{"formula": "Co₂CuAl", "case": "film, in (001) orientation,, approximately 8 Å thick, indexed in the unit cell of the ordered structure", "xc": "WC", "net magnetic moment μ [μ_B/atom]": 0.57}
{"formula": "Al₄Sb₃Bi", "sg": "P-4m2, No. 115", "xc": "PBE", "average volume per atom [A^3/atom]": 31.0}
{"formula": "LaCeO₂Te (100) surface", "sg": "I4mm, No. 107", "case": "4.1 Å thick film", "xc": "HSE06", "net magnetic moment μ [μ_B/atom]": 0.20}
{"formula": "defect chalcopyrite CdGa2Se4", "sg": "I-4", "case": "Ag substituting for Cd, 1 in 5", "xc": "PBEsol", "a [Å]": 5.733, "unit cell dimension c [Å]": 10.73, "average distance from the impurity site to the 4 nearest atoms [Å]": 2.578, "change in cell volume per atom [%]": -0.564}
{"formula": "Ti4InAlC2", "sg": "P-6m2", "case": "Si substituting for Al, 1 in 4", "xc": "LDA", "a [Å]": 3.048, "unit cell dimension c [Å]": 13.56, "average distance from the impurity site to the 12 nearest atoms [Å]": 2.913, "change in cell volume per atom [%]": -1.042}
{"formula": "ReSTe", "sg": "F-43m, No. 216", "xc": "PBE", "average volume per atom [A^3/atom]": 22.1, "experiment": "volume 21.11 Å³/atom (296 K, diffraction)"}
{"formula": "Ga2Al2SiO8", "sg": "C2/m", "case": "(001) surface, 22.4 Å film", "xc": "PBEsol", "electron affinity χ [eV]": 4.83}
{"formula": "MnP-type CrP (001) surface", "case": "5.9 Å thick film", "xc": "r2SCAN", "remark": "doubtful", "density of states within about 0.2 eV of the Fermi energy [states/eV per atom]": 1.184}
{"formula": "FeB-type YNi", "sg": "Pnma", "case": "(010) surface, 8.2 Å film", "xc": "PBE", "surface energy σ [J m⁻²]": 1.27}
{"formula": "Al₂O₃ (11-20) surface", "sg": "R-3, No. 148", "case": "9.6 Å thick film", "xc": "PBE", "ionisation energy [eV]": 7.29}
{"formula": "InSbTe3", "sg": "R3m", "case": "sheet, 2 layers", "xc": "PBE+D3(BJ)", "remark": "doubtful", "electron affinity χ [eV]": 4.27}
{"formula": "Cd₂HgS₂Se", "sg": "P3m1, No. 156", "case": "point defect Cd(Hg)⁰, 24-atom host supercell", "xc": "HSE06+D3(BJ)", "calculated maximum bandgap in the neighbourhood of the Fermi energy [eV]": 1.216, "calculated E_gap (HOMO-LUMO) [eV]": 1.216}
{"formula": "In₂Ga₂AlP₅", "sg": "R3m, No. 160", "xc": "MACE-MPA-0 (machine-learned potential)", "average volume per atom [A^3/atom]": 23.1}
{"formula": "HfTi₂ZrS₈", "sg": "P2/m, No. 10", "case": "point defect As(S) (next to 2 Hf and 1 Ti), 6.25% As-doped", "xc": "PBE+D3(BJ)", "a [Å]": 6.047, "lattice parameter b [Å]": 3.491, "unit cell dimension c [Å]": 11.19, "average distance from the impurity site to the 3 nearest atoms [Å]": 2.651, "change in cell volume per atom [%]": -1.095}
{"formula": "BaAl₄", "sg": "I4/mmm, No. 139", "case": "point defect Rb(Ba), substitution level 1/5", "xc": "PBE", "density of states within about 0.4 eV of the Fermi energy [states/eV per atom]": 0.275}
{"formula": "Ga4Bi3Sb", "sg": "I4mm", "case": "Ge substituting for Bi (site 2 of 2), 1 in 12", "xc": "optB86b-vdW", "remark": "doubtful", "density of states within about 0.4 eV of the Fermi energy [states/eV per atom]": 0.350}